- LiBaH3 (space group Pm-3m): HSE06 calculated widest gap near the Fermi level 3.332 eV, calculated gap between filled and empty levels 3.332 eV
- Sb2SSeTe, neutral S-site vacancy (V(S)) in a sheet, 35-atom cell: PBE calculated widest gap near the Fermi level 0.480 eV, calculated gap between filled and empty levels 0.325 eV
- GeBi4Te7 (space group P-3m1, #164), neutral native Ge interstitial (Ge(i)), 36-atom cell: LDA calculated widest gap near the Fermi level 0.331 eV, calculated gap between filled and empty levels 0.000 eV; vs experimental value: undoped GeBi4Te7 (P-3m1): band gap 0.21 eV (electrical resistivity)
- Ga3Al2N5 (space group I-4m2), Zn substituting for Al, 25% Zn: r²SCAN calculated widest gap near the Fermi level 2.586 eV, calculated gap between filled and empty levels 0.000 eV; vs experimental value: Al0.4Ga0.6N (alloy, wurtzite, P63mc): band gap 4.22 eV (film, 295 K, optical transmission)
- ordered ScTa0.5Nb0.5O4 (space group P2, #3), neutral O-site vacancy (V(O)) (site 3 of 4), 24-atom cell: r2SCANh calculated widest gap near the Fermi level 3.438 eV, calculated gap between filled and empty levels 1.417 eV
- ordered Si0.5Ge0.5 (space group P1, #1): GFN1-xTB (tight binding) calculated widest gap near the Fermi level 0.202 eV, calculated gap between filled and empty levels 0.202 eV; vs experimental value: Si0.5Ge0.5 (alloy, amorphous): optical gap 1.45 eV (film, hydrogenated a-Si,Ge:H, about 50 at.% Ge, glow discharge, Tauc plot)
- ordered Ga0.5Al1.5O3 (space group R3, #146), Al-site Si (Si(Al)) (site 3 of 3), 16.7% Si: HSE06 calculated widest gap near the Fermi level 4.431 eV, calculated gap between filled and empty levels 0.179 eV; vs experimental value: Ga0.5Al1.5O3 (alloy, R-3c): band gap 7.88 eV (film, XPS energy-loss onset)
- CdBeSeTe (space group P3m1, #156), Te-site Sb (Sb(Te)), 1 in 9: PBE0 calculated widest gap near the Fermi level 1.492 eV, calculated gap between filled and empty levels 0.856 eV, largest spin moment on one atom 0.163 μB
- GaAl6PAs6 (space group P1, #1): WC calculated widest gap near the Fermi level 1.291 eV, calculated gap between filled and empty levels 1.291 eV
- SnSc2Te4 (space group R-3m, #166), neutral Sc-on-Sn antisite (Sc(Sn)), 28-atom cell: rev-vdW-DF2 (remark: doubtful: the moment doesn't fit the electron count, so bands are partly filled on this k-mesh) calculated widest gap near the Fermi level 0.745 eV, calculated gap between filled and empty levels 0.000 eV
- GeSi3O8 (space group Cmmm), neutral Ge-on-Si antisite (site 2 of 2), 24-atom cell: PBEsol calculated widest gap near the Fermi level 3.785 eV, calculated gap between filled and empty levels 3.785 eV
- beta-Ge3N4 (space group P63/m), C substituting for N (site 1 of 2), 1 in 16: HSE06@PBE (remark: doubtful) calculated widest gap near the Fermi level 1.800 eV
- LiNbO3-type zinc tin trioxide (space group R3c, #161): r2SCAN+rVV10 calculated widest gap near the Fermi level 1.936 eV, calculated gap between filled and empty levels 1.936 eV; vs experimental value: band gap 3.4 eV
- ordered Ge0.5Si0.5O2 (space group Pc, #7), neutral Ge-on-Si antisite (Ge(Si)), 24-atom cell: PBE+D3 calculated widest gap near the Fermi level 4.432 eV, calculated gap between filled and empty levels 4.432 eV
- W3S5Se (space group Cm, #8), W-site Nb (Nb(W)) (next to 5 S and 1 Se), 1 in 9: optB88-vdW calculated widest gap near the Fermi level 0.876 eV, calculated gap between filled and empty levels 0.000 eV
- ordered Mg0.5Zn0.5Al2O4 (space group F-43m, #216): PBE calculated widest gap near the Fermi level 4.502 eV, calculated gap between filled and empty levels 4.502 eV